Simulation summary

With DFT-PBEsol, we obtain for orthorhombic AlGa₃PAs₃ [Amm2] a volume of 22 Å³ per atom. With DFT (LDA), we obtain for rhombohedral Sc₂SbTe [R3m] a volume of 24 Å³ per atom. With hybrid DFT (HSE06), we obtain for tetragonal MgLiRbSe₂ [I4̄m2] a volume of 26 Å³ per atom. With LAK, we obtain for tetragonal LaSb₂B₂N [I4/mmm] a volume of 19 Å³ per atom. Calculations on monoclinic SnPb₂MgS₄ [P2/m] (ε_[100] = +2.4%, uniaxial) with SCAN yield a volume of 24 Å³ per atom. With DFT-PBEsol, we obtain for SrCuP [P-6m2] a volume of 20 Å³ per atom. Calculations on orthorhombic gallium(III) sulfide [Imm2] (ε_biax = +1% in the (001) plane) with DFT (LDA) yield a volume of 21 Å³ per atom. In the lab, unstrained Ga2S3 (Cc) shows a volume of 21.34 Å³/atom (294 K, diffraction). Calculations on tetragonal CdNaPS₄ [I4̄] with vdW-DF3-opt2 yield a volume of 26 Å³ per atom.